First-principles data

FePt2Ni2 intermetallic in R3m by DFT (PBEsol) → calculated band gap 0.0 eV
TaVPt6 intermetallic in P4/mmm, neutral Ta_Pt center (next to 8 Pt and 4 V), 32-atom cell by r2SCAN meta-GGA → average outward displacement of the defect's nearest neighbors 0.001 Å, max. displacement of host atoms 0.054 Å
MnP-type tungsten monophosphide in Pnma by r2SCAN meta-GGA → cell length a 5.733 Å, b-axis length 3.266 Å, cell length c 6.210 Å [observed: a = 5.722, b = 3.243, c = 6.211 Å (MnP-type orthorhombic, 300 K, Pnma setting, powder X-ray diffraction, on the paper's own axes)]
RbHgBiBr6 in P312, (11-20) surface, 3.7 Å film by r2SCAN meta-GGA → ⟨dNN⟩ 2.749 Å, slab thickness between the outermost nuclei 3.561 Å, shortest interatomic distance 2.470 Å
CsRbCaCl4 in I4mm, (100) surface, 13.3 Å film by DFT (PBEsol) → ionization potential 6.1 eV
zirconium nickel germanide (ZrNiGe) in P4/nmm, (001) slab, 12.8 Å film by rev-vdW-DF2 → density of states within about 0.2 eV of the Fermi energy 0.472 states/eV per atom
Mg3Zn2 intermetallic in Immm, (100) slab, 6.6 Å film by DFT-LDA (remark: doubtful) → density of states within about 0.2 eV of the Fermi energy 0.436 states/eV per atom
MnFe2Al intermetallic in I4/mmm, Au_Fe center, 1 in 16 by DFT (PBEsol) → cell length a 3.987 Å, cell length c 5.666 Å, average distance from the dopant site to its 8 nearest neighbors 2.540 Å, per-atom volume change ΔV/V0 2.817 %
sodium mercury fluoride (NaHgF3) in R3c, (11-20) slab, 5.9 Å film by r2SCAN meta-GGA → γ_surf 0.3 J/m^2
Al7As5Sb2 in I-4m2 by TASK → calculated largest Eg near the Fermi energy 1.936 eV, calculated HOMO-LUMO energy gap ΔEHL 1.936 eV
Ag2AlGaSSe3 in P1 by WC (remark: doubtful: it includes the strain energy of another functional's geometry) → E_form -0.5 eV per atom
indium gallium tungsten oxide (InGaWO6) in P-42_1m, neutral Ga_W center, 36-atom cell, from the pure elements by HSE06 hybrid DFT (remark: doubtful: it includes the strain energy of another functional's geometry) → formation energy 8.2 eV